Calculated properties

Mg2Si in Fm-3m | DFT (PBEsol) | volume: 21 Å³ per atom [expt.: volume = 21.34 Å³/atom (diffraction)]
In4HgSeS2 in P2/m | PET-MAD-S 1.6 (machine-learned potential) | elastic Debye temperature: 186.4 K
AgBi in No. 51 | BLYP | formation energy: 0.2 eV per atom
Y5C in R-3m | DFT (r2SCAN) | density of states within about 0.4 eV of the Fermi level: 1.150 states/eV per atom
post-perovskite CaIrO3 | DFT-LDA | density of states within about 0.4 eV of the Fermi level: 0.546 states/eV per atom | largest spin moment on one atom: 0.000 μB
ordered Al0.5Ga0.5 in No. 38, 1 + 1 superlattice | WC | computed band gap: 0.0 eV
MnCo2Al4 in P4/mmm | DFT (PBEsol) (remark: not the ground state) | net magnetic moment: 0.2 μB per atom
antiperovskite OSnSr3 | PBEsol0 (remark: doubtful: the k-mesh, or the interpolation on it, may be too coarse) | computed band gap: 0.7 eV